rev-vdW-DF2 gives the Zr-Pd-Al compound ZrPdAl (#194) a mean atomic volume of 17.6 Å3/atom.
DFT (LDA) gives Te (#152) (P = 0.5 GPa) a mean atomic volume of 30.7 Å3/atom. Experiment gives Te (P3121) at ambient pressure a volume of 34.00 Å³/atom (diffraction).
SOGGA11 predicts that NbAs (I41md) (-2.4% biaxial strain in the (100) plane) has a mean atomic volume of 17.3 Å3/atom. Experimentally, unstrained NbAs (I41md) has a volume of 17.39 Å³/atom (diffraction).
DFT-r2SCAN predicts that the Ti-Pt-In compound TiPt2In (#225) has a mean atomic volume of 16.7 Å3/atom.
DFT-HSE06 gives Hg2SnGeP4 (I-4) a mean atomic volume of 23.8 Å3/atom.
mBEEF gives the sodium oxide NaO (#194) (P = 1.5 GPa) a mean atomic volume of 12.0 Å3/atom. Experiment gives NaO (P-62m) at ambient pressure a volume of 12.40 Å³/atom (diffraction).
r2SCAN+D3(BJ) gives the zirconium tin platinum selenide Zr2SnPtSe8 (#156) (+1% isotropic strain within the (0001) plane) a mean atomic volume of 24.9 Å3/atom.
r2SCAN+D3(BJ) gives TiAs2O6ClF (#143) a mean atomic volume of 16.0 Å3/atom.
r2SCAN+SOC predicts that Si5CGe4 (#119) (P = 12 GPa) has a mean atomic volume of 16.9 Å3/atom.
DFT-PBEsol predicts that the Ag-Ni-Ga compound AgNi2Ga (#123) has a mean atomic volume of 12.6 Å3/atom.
PET-OMat-S (machine-learned potential) gives the Pd-Au-Ag-In compound PdAuAgIn (#119) a mean atomic volume of 17.9 Å3/atom.
DFT-r2SCAN predicts that the Cr-Rh compound CrRh4 (#87) (-0.5% uniaxial deformation along [100]) has a mean atomic volume of 13.6 Å3/atom.
DFT-r2SCAN gives Na2HgBr3Cl (#8) a mean atomic volume of 29.9 Å3/atom.
HISS predicts that Cs3Bi3Te2SSe3 (Cm) has a mean atomic volume of 35.8 Å3/atom.
PET-MAD-S 1.6 (machine-learned potential) predicts that GaN (P42/mnm) (at 4 GPa) has a mean atomic volume of 11.6 Å3/atom. As measured, GaN (P63mc) at ambient pressure has a volume of 11.52 Å³/atom (diffraction).
DFT-HSE06 gives the silver cadmium vanadium telluride Ag2CdVTe4 (#121) (-1% uniaxial deformation along [001]) a mean atomic volume of 32.3 Å3/atom.
DFT (LDA) gives ordered CdBr0.75Cl1.25 (#6) a mean atomic volume of 23.6 Å3/atom.
r2SCAN+SOC gives the hafnium tungsten molybdenum silicide HfW2MoSi4 (#6) a mean atomic volume of 14.7 Å3/atom.
vdW-DF2 gives Rb5TlC2O6F2 (Pm) a mean atomic volume of 19.6 Å3/atom.
LDA+U predicts that ordered Mg0.6Zn0.4Se (#119) (+3% uniaxial deformation along [110]) has a mean atomic volume of 23.6 Å3/atom.
rVV10 predicts that BiScSeTe2 (#166) has a mean atomic volume of 31.4 Å3/atom.
DFT-r2SCAN gives Al2B3N5 (#119) (P = 2.5 GPa) a mean atomic volume of 7.5 Å3/atom.
DFT-r2SCAN predicts that CsHO (#36) has a mean atomic volume of 18.5 Å3/atom.
DFT (LDA) predicts that GaAl3PBi3 (#8) has a mean atomic volume of 28.2 Å3/atom.